Calculated properties

Calculations on NaLiClBr [R3m] (under uniaxial strain of -2.25% in the [0001] direction) with PET-MAD-S 1.6 (machine-learned potential) yield a volume of 21.1 Å3/atom. With PBEsol, we obtain for LaTiO2S [P4/mmm] a volume of 14.8 Å3/atom. With PBE, we obtain for Ho3Fe2Ni [P-3m1] a volume of 19.2 Å3/atom. With PET-OMat-S (machine-learned potential), we obtain for GeSi9 [I-4] a volume of 20.7 Å3/atom. Calculations on PbZrO3 [Cmcm] (under uniaxial strain of +0.8% in the [100] direction) with r2SCAN yield a volume of 14.2 Å3/atom. When unstrained PbZrO3 (Pbam) is measured, the volume is 14.27 Å³/atom (100 K, diffraction). With SCAN, we obtain for ZrPb3 [I4/mmm] a volume of 26.4 Å3/atom. With PET-OMat-S (machine-learned potential), we obtain for PtPdGa2 [P4/mmm] a volume of 15.3 Å3/atom. Calculations on Pb3SSe2 [Immm] with PBE yield a volume of 29.1 Å3/atom.